Calculated properties

PET-OMat-S (machine-learned potential) run on orthorhombic TiPt₃Al₆ (Amm2), at 5 gigapascals finished: atomic volume = 14.7 Å^3/atom
AM05 run on tetragonal YLuAl₂O₆ (I-42m) finished: atomic volume = 9.8 Å^3/atom
PET-OMAD-S (machine-learned potential) run on monoclinic zirconium disulfide (ZrS₂) (P2₁/c) finished: atomic volume = 19.8 Å^3/atom
PBEsol run on rhombohedral InGaSbBi (R3m), biaxial ε∥ = +3%, (10-10) plane finished: atomic volume = 34.3 Å^3/atom
r²SCAN run on monoclinic HfZrSn₂S₈ (C2/m), +0.5% axial strain in the [010] direction finished: atomic volume = 23.7 Å^3/atom
SevenNet-0 (machine-learned potential) run on rhombohedral AlGa₃P₄ (R3m) finished: atomic volume = 20.9 Å^3/atom
LDA run on Ba2RuNbO6 (P4/mmm), +3% biaxial strain in the (110) plane finished: atomic volume = 13.2 Å^3/atom
PBE run on cubic strontium hafnate finished: atomic volume = 14.2 Å^3/atom
MACE-MPA-0 (machine-learned potential) run on orthorhombic Al₃Sb₂P (Cmc2₁) finished: atomic volume = 26.3 Å^3/atom
PBE run on rutile-type BeF2 (P42/mnm) finished: atomic volume = 8.0 Å^3/atom [measured: BeF2 (P6222): volume = 12.43 Å³/atom (diffraction)]
PBEsol run on face-centered cubic titanium finished: atomic volume = 16.7 Å^3/atom [measured: Ti (P63/mmc): volume = 17.64 Å³/atom (diffraction)]
MACE-MPA-0 (machine-learned potential) run on SiGe (P63/mmc) finished: atomic volume = 18.4 Å^3/atom
PBEsol run on W2CoB2 (Immm), +0.5% uniaxial strain along [100] finished: atomic volume = 10.1 Å^3/atom [measured: unstrained W2CoB2 (Immm): volume = 10.26 Å³/atom (diffraction)]
PBEsol run on trigonal CdGeNAs (P3m1) finished: atomic volume = 19.4 Å^3/atom
PBE run on W2MoGe3Si3 (Cm), +0.75% uniaxial strain along [001] finished: atomic volume = 14.7 Å^3/atom
LAK run on hexagonal aluminum phosphide (AlP) (P-6m2) finished: atomic volume = 16.6 Å^3/atom
SevenNet-0+D3(BJ) (machine-learned potential) run on HfTi2Ni3Sn3 (Imm2) finished: atomic volume = 17.5 Å^3/atom
rigid-ion Morse (force field) run on tetragonal Sr₃Ti₂SnO₉ (P4/mmm) finished: atomic volume = 12.5 Å^3/atom
PBE run on tetragonal Ba₂ZrNbO₆ (P4/mmm), -2% axial strain in the [100] direction finished: atomic volume = 14.4 Å^3/atom
PET-OMAD-S (machine-learned potential) run on cubic PbGe (F-43m), -0.8% axial strain in the [111] direction finished: atomic volume = 31.5 Å^3/atom
PBEsol run on hexagonal Au₂GaBSi₂ (P-6m2) finished: atomic volume = 15.8 Å^3/atom
revPBE run on tellurium-I finished: atomic volume = 36.6 Å^3/atom [measured: volume = 34.00 Å³/atom (diffraction)]
PBEsol run on orthorhombic GaAl₂AsSb₂ (Imm2) finished: atomic volume = 26.9 Å^3/atom
PBE+D3 run on BaCaF2I2 (R3m) finished: atomic volume = 28.9 Å^3/atom
PBEsol run on tetragonal Pb₂NbSnO₆ (P4/mmm) finished: atomic volume = 13.5 Å^3/atom
r2SCAN+D3(BJ)-ATM run on orthorhombic LiBiTeO₆ (Imma) finished: atomic volume = 15.3 Å^3/atom
PBE+D3(BJ) run on ilmenite-type magnesium metagermanate finished: atomic volume = 10.1 Å^3/atom [measured: volume = 9.67 Å³/atom (diffraction)]
r²SCAN run on rhombohedral Ru₅Ir (R32), -2% axial strain in the [11-20] direction finished: atomic volume = 13.5 Å^3/atom
PBEsol run on tetragonal Zr₂Cu (I4/mcm) finished: atomic volume = 18.4 Å^3/atom [measured: Zr2Cu (I4/mmm): volume = 19.33 Å³/atom (diffraction)]
SevenNet-l3i5 (machine-learned potential) run on rutile niobium dioxide finished: atomic volume = 12.2 Å^3/atom [measured: NbO2 (I41/a): volume = 11.72 Å³/atom (diffraction)]
MACE-MPA-0 (machine-learned potential) run on rhombohedral In₂RuFeO₆ (R3) finished: atomic volume = 12.1 Å^3/atom
PBEsol run on trigonal Cd₃SSe₂ (P3m1) finished: atomic volume = 26.8 Å^3/atom